Simulation summary

* CrV2B6 (space group P6/mmm): r2SCAN meta-GGA net moment 0.15 μB/atom
* (010)-oriented Ni2PtFe4Mn surface (space group Cm), 6.8 Å slab: DFT-LDA net moment 2.02 μB/atom
* dysprosium aluminate perovskite: PBEsol+SOC net moment 0.98 μB/atom
* (001)-oriented copper tungstate surface (space group P21/c), 7.9 Å slab: N12 (remark: not the ground state) net moment 0.16 μB/atom
* ScRuCo2C (space group P4/mmm): r2SCAN+SOC net moment 0.31 μB/atom
* (100)-oriented Ni4Pt5 surface (space group C2/m), 8.0 Å slab: vdW-DF net moment 0.54 μB/atom
* (001)-oriented CoMnGe surface (space group Pnma), 7.0 Å slab: DFT (PBEsol) net moment 1.27 μB/atom
* FePd3Cu (space group Cmcm): HSE06 hybrid DFT net moment 0.88 μB/atom
* (010)-oriented double perovskite RuNiLa2O6 surface, 11.3 Å slab: HSE06 hybrid DFT net moment 0.40 μB/atom
* (11-20)-oriented IrScBaO6 surface (space group P312), 10.6 Å slab: r2SCAN meta-GGA net moment 0.11 μB/atom
* Co4Cu (space group R-3m), (10-11) surface, 4.2 Å film: r2SCAN meta-GGA net moment 1.52 μB/atom
* FeGa3N4 (space group P-43m): r2SCAN meta-GGA (remark: not the ground state) net moment 0.62 μB/atom
* CoFeTe4 (space group P2/m), 2D form, 2-layer-thick film: HSE06 hybrid DFT net moment 0.33 μB/atom
* Ir2CoAl (space group P3m1), (11-20) surface, 4.1 Å film: HSE06 hybrid DFT net moment 0.41 μB/atom
* ruthenium(III) iodide (space group P-31m), 2D form, 1 monolayer: MGGAC net moment 0.25 μB/atom
* Ni3Rh3Zr2 (space group Pmmm): r2SCAN meta-GGA net moment 0.21 μB/atom
* Re2CoO8 (space group P-3m1), 2D form, 1 monolayer: rev-vdW-DF2 net moment 0.27 μB/atom
* La3GeN, (100)-oriented film, ≈10-Å-thick layer with the outermost La substituted by Ce, indices in the ordered crystal's lattice basis: DFT (PBEsol) net moment 0.19 μB/atom
* LaMnRuP2 (space group I-4m2), (100) surface, 8.0 Å film: r2SCAN meta-GGA net moment 0.54 μB/atom
* Pd5Fe3 (space group P4/mmm): PBEsol+SOC net moment 1.33 μB/atom
* (110)-oriented InPd2Gd surface (space group Fm-3m), 4.8 Å slab: PBEsol+SOC net moment 1.74 μB/atom
* (10-10)-oriented AlCrTaC surface (space group P63mc), 5.1 Å slab: r2SCAN+SOC net moment 0.61 μB/atom
* Cu3CoMo4Nb4Ti4 (space group P-43m): DFT (PBEsol) net moment 0.07 μB/atom
* (0001)-oriented cobalt surface (space group P6/mmm), 3.2 Å slab: HSE06 hybrid DFT (remark: doubtful: the cells may be in different spin or electronic states, so their differences needn't come from the stated change) net moment 1.94 μB/atom
* AmP (space group Fm-3m): HSE06 hybrid DFT net moment 3.00 μB/atom
* (100)-oriented Ir5Ru4V4 surface (space group I4/m), 4.8 Å slab: DFT (PBEsol) net moment 0.08 μB/atom
* LiTl2TiCl6 (space group P-3m1), (10-10) surface, 5.9 Å film: HSE06 hybrid DFT net moment 0.10 μB/atom
* PtFe3 (space group I4/mmm): r2SCAN meta-GGA net moment 2.33 μB/atom; vs lab value: Fe0.75Pt0.25 (Pm-3m): saturation moment per atom 2.15 μB
* (010)-oriented BiMnO4 surface (space group Cmmm), 6.7 Å slab: DFT (PBEsol) net moment 0.41 μB/atom
* Co6NiPd (space group Pmm2): r2SCAN meta-GGA net moment 1.49 μB/atom
* (101)-oriented Fe2ThGe2 surface (space group I4/mmm), 11.3 Å slab: rVV10 net moment 0.66 μB/atom
* (10-10)-oriented PbNiF6 surface (space group R-3), 4.5 Å slab: HISS net moment 0.25 μB/atom